Within rVV10, In3GaSe2S2 (space group Cm, #8) (remark: without LO-TO splitting) is found to have a highest phonon wavenumber at q = 0 (without LO–TO splitting) of 269 cm-1.
Within PET-OMAD-S (machine-learned potential), cubic Sr2Si (space group Fm-3m) (remark: without LO-TO splitting) is found to have a highest phonon wavenumber at q = 0 (without LO–TO splitting) of 183 cm-1.
Tl2H2I3Br (space group Fmm2, #42) was studied in GGA-PBEsol (remark: without LO-TO splitting), where its highest phonon wavenumber at q = 0 (without LO–TO splitting) equals 1127 cm-1.
Within rVV10, BN (space group Fmm2, #42) (shear strain of +2.25% between the [001] and [100] directions) (remark: without LO-TO splitting) is found to have a highest phonon wavenumber at q = 0 (without LO–TO splitting) of 1340 cm-1. Experiment gives unstrained BN (hexagonal, AA' stacking, P63/mmc) a highest zone-centre phonon of 1366 cm⁻¹ (Raman spectroscopy).
AgCd2GaSe4 (space group Pmn2_1, #31) (in the AgCd2GaS4 lattice) was studied in GGA-PBEsol (remark: without LO-TO splitting), where its highest phonon wavenumber at q = 0 (without LO–TO splitting) equals 296 cm-1.
Within r²SCAN+D3(BJ)-ATM, Sr3VPO8 (space group R3m) (remark: without LO-TO splitting) is found to have a highest phonon wavenumber at q = 0 (without LO–TO splitting) of 1036 cm-1.
Pb2SnS2Te (space group P-3m1, #164) (under 2 GPa) was studied in r²SCAN (remark: without LO-TO splitting), where its highest phonon wavenumber at q = 0 (without LO–TO splitting) equals 226 cm-1.
Mg2NiCu (space group Fm-3m) was studied in optPBE-vdW (remark: without LO-TO splitting), where its highest phonon wavenumber at q = 0 (without LO–TO splitting) equals 288 cm-1.
BeCdSe2 (space group P-4m2, #115) was studied in GGA-PBEsol (remark: without LO-TO splitting), where its highest phonon wavenumber at q = 0 (without LO–TO splitting) equals 490 cm-1.
Within r²SCAN, Sn5Si3 (space group Cm, #8) (remark: without LO-TO splitting) is found to have a highest phonon wavenumber at q = 0 (without LO–TO splitting) of 347 cm-1.
Sr2CuO4 (space group I4/mmm) was studied in MACE-MPA-0 (machine-learned potential) (remark: without LO-TO splitting), where its highest phonon wavenumber at q = 0 (without LO–TO splitting) equals 448 cm-1.
Within r²SCAN, Ti (space group P6/mmm, #191) (+2.4% strain along the [1-100] axis, no transverse cell relaxation) (remark: without LO-TO splitting) is found to have a highest phonon wavenumber at q = 0 (without LO–TO splitting) of 231 cm-1.
Pb2TiNbO6 (space group P4/mmm, #123) was studied in r²SCAN (remark: without LO-TO splitting), where its highest phonon wavenumber at q = 0 (without LO–TO splitting) equals 617 cm-1.
Cd2HgZnSe4 (space group Amm2, #38) was studied in PET-OMAD-S (machine-learned potential) (remark: without LO-TO splitting), where its highest phonon wavenumber at q = 0 (without LO–TO splitting) equals 194 cm-1.
hexagonal Co2Ge was studied in r²SCAN (remark: without LO-TO splitting), where its highest phonon wavenumber at q = 0 (without LO–TO splitting) equals 322 cm-1.
Within r²SCAN, AgGaGeSe4 (space group I-4, #82) (remark: without LO-TO splitting) is found to have a highest phonon wavenumber at q = 0 (without LO–TO splitting) of 274 cm-1.
8H-ZnS (space group P63mc) (-2.4% biaxial strain in the (10-10) plane) was studied in MACE-MPA-0 (machine-learned potential) (remark: without LO-TO splitting), where its highest phonon wavenumber at q = 0 (without LO–TO splitting) equals 333 cm-1. In the lab, unstrained ZnS (F-43m) shows a highest zone-centre phonon of 277.5 cm⁻¹ (16 K, Raman scattering).
Hf2RuCu (space group Fm-3m, #225) (uniaxial strain ε = -0.8% along [110]) was studied in r²SCAN (remark: without LO-TO splitting), where its highest phonon wavenumber at q = 0 (without LO–TO splitting) equals 165 cm-1.
WMoSn (space group I4/mmm, #139) (under 1.5 GPa) was studied in r²SCAN (remark: without LO-TO splitting), where its highest phonon wavenumber at q = 0 (without LO–TO splitting) equals 259 cm-1.
MnTe (space group P6_3mc, #186) (in the CdTe lattice) was studied in r²SCAN (remark: without LO-TO splitting), where its highest phonon wavenumber at q = 0 (without LO–TO splitting) equals 162 cm-1. As measured, MnTe (F-43m) has a highest zone-centre phonon of 190 cm⁻¹ (film, 17 K, Raman scattering).
Within GGA-PBEsol, SbTe3 (space group P4/mmm) (remark: without LO-TO splitting) is found to have a highest phonon wavenumber at q = 0 (without LO–TO splitting) of 153 cm-1.
Cs2NaScH6 (space group Fm-3m, #225) was studied in GGA-PBEsol (remark: without LO-TO splitting), where its highest phonon wavenumber at q = 0 (without LO–TO splitting) equals 1311 cm-1.
Within PET-OMat-S (machine-learned potential), Pb3GeSi6 (space group R3m) (remark: without LO-TO splitting) is found to have a highest phonon wavenumber at q = 0 (without LO–TO splitting) of 432 cm-1.
CuAlO2 (space group Pna21) was studied in MACE-MPA-0 (machine-learned potential) (remark: without LO-TO splitting), where its highest phonon wavenumber at q = 0 (without LO–TO splitting) equals 779 cm-1. As measured, CuAlO2 (delafossite 3R, R-3m) has a highest zone-centre phonon of 773 cm⁻¹ (powder, 300 K, Raman spectroscopy).
B7P2As3Sb2 (space group R3m, #160) (+3.6% (11-20) biaxial strain) was studied in PET-MAD-S 1.6 (machine-learned potential) (remark: without LO-TO splitting), where its highest phonon wavenumber at q = 0 (without LO–TO splitting) equals 718 cm-1.
ZrPt2Se4Te2 (space group P3m1, #156) was studied in r²SCAN+D3(BJ) (remark: without LO-TO splitting), where its highest phonon wavenumber at q = 0 (without LO–TO splitting) equals 250 cm-1.
Within GGA-PBEsol, NiAuSn4 (space group P4/mmm, #123) (remark: without LO-TO splitting) is found to have a highest phonon wavenumber at q = 0 (without LO–TO splitting) of 161 cm-1.
KCoO2 (space group P4/nmm, #129) (+1% (001) biaxial strain) was studied in GGA-PBEsol (remark: not the ground state; without LO-TO splitting), where its highest phonon wavenumber at q = 0 (without LO–TO splitting) equals 754 cm-1.
double perovskite NaLa2TaO6 (shear strain of +2.25% between the [010] and [100] directions) was studied in GGA-PBEsol (remark: without LO-TO splitting), where its highest phonon wavenumber at q = 0 (without LO–TO splitting) equals 726 cm-1.
Mg4SSe2Te (space group Pmm2, #25) was studied in HISS (remark: without LO-TO splitting), where its highest phonon wavenumber at q = 0 (without LO–TO splitting) equals 354 cm-1.
Within PET-OMat-S (machine-learned potential), ZrCoNiZn (space group F-43m) (+1% uniaxial strain along [111], other dimensions held) (remark: without LO-TO splitting) is found to have a highest phonon wavenumber at q = 0 (without LO–TO splitting) of 219 cm-1.
KBaSb (space group F-43m, #216) was studied in PET-OMat-S+D3(BJ) (machine-learned potential) (remark: without LO-TO splitting), where its highest phonon wavenumber at q = 0 (without LO–TO splitting) equals 116 cm-1.